First-principles data

We ran the learned potential PET-OMATPES, at its own relaxed structure and not DFT's on Na3FePtO5 (space group C2/m) and found that its volume V after geometry optimisation with a machine-learned force field is 11.01 Å^3/atom, its ML-potential energy of formation for structures optimised with the same potential is -1.437 eV atom⁻¹ and its MLIP energy above competing phases (MLIP-relaxed structures) is 38 meV atom⁻¹.
We ran r²SCAN+rVV10 on LaBiFe2O6 (space group R-3, rhombohedral) and found that its theoretical minimum vertical gap between the valence and conduction bands is 1.75 eV. Measurements on LaBiFe2O6 (orthorhombic perovskite, Pnma) find a band gap of 2.17 eV (ceramic, UV-Vis-NIR diffuse reflectance).
When sulfur (space group R-3, rhombohedral) is calculated with r²SCAN+rVV10, the enthalpy of formation is 0.04 eV atom⁻¹. Measurements on S (monoclinic, P21/c) find a formation enthalpy of 0.29 kJ/mol (298 K, relative to rhombic S).
When MgTi2B6 (space group R-3m, rhombohedral) is calculated with DFT (PBE), the volumetric mass density is 3.85 g/cc, the cohesion energy is 6.20 eV atom⁻¹ and the density of states at the Fermi energy is 0.30 per eV per atom.
We ran DFT (r2SCAN) on Er4Y3Ir2Po2F2 (space group Imm2, orthorhombic) (remark: 4f levels left out) and found that its theoretical band gap is 0.00 eV.
We ran r²SCAN+U on Ca2CoOsO6 (space group P21/c) and found that its volumetric mass density is 6.16 g/cc, its decomposition energy ΔEd (compound minus competing phases) is -14 meV atom⁻¹ and its density of states at the Fermi energy is 0.23 per eV per atom.
When TaRhB (space group Pnma, orthorhombic) is calculated with DFT (PBE), the bulk elastic modulus is 280 GPa.
We ran r²SCAN+U on manganese dioxide (space group P2/m, monoclinic) and found that its cell volume per atom is 10.4 Å^3/atom. In the lab, MnO2 (P42/mnm) shows a volume of 9.25 Å³/atom (diffraction).
When cobalt oxide hydroxide (space group Cmc21, orthorhombic) (without spin polarization) is calculated with r²SCAN+U, the theoretical band gap is 1.99 eV.
We ran DFT (r2SCAN) on YMn2As2 (space group P-3m1, trigonal) and found that its largest site-resolved magnetic moment is 3.87 μ_B, its μ0M is 0.00 T, its absolute spin polarisation at the Fermi level is 0.0 % and its energy gain of the FM state over the most stable alternative spin configuration is -246 meV per magnetic atom.
We ran r²SCAN+U on Li3Ni2MoO6 (space group C2/m, monoclinic) and found that its enthalpy of formation is -1.86 eV atom⁻¹.
When KCoAsO4 (space group R-3, rhombohedral) is calculated with DFT (r2SCAN), the cell volume per atom is 14.9 Å^3/atom.
When BaTh2S4 (space group I-42d) is calculated with DFT (r2SCAN), the net magnetic moment μ is 0.00 μ_B/atom.
When LiMn2F6 (space group P42nm, tetragonal) is calculated with r²SCAN+U, the largest site-resolved magnetic moment is 4.14 μ_B, the μ0M is 0.00 T and the energy gain of the FM state over the most stable alternative spin configuration is -12.3 meV per magnetic atom.
We ran r²SCAN+D4 on Th2SbON (space group I-4m2, tetragonal) and found that its enthalpy of formation is -2.50 eV atom⁻¹.
We ran hybrid DFT (HSE06) on Ba2LaGaTe5 (space group Cmc21, orthorhombic) and found that its theoretical minimum vertical gap between the valence and conduction bands is 1.03 eV.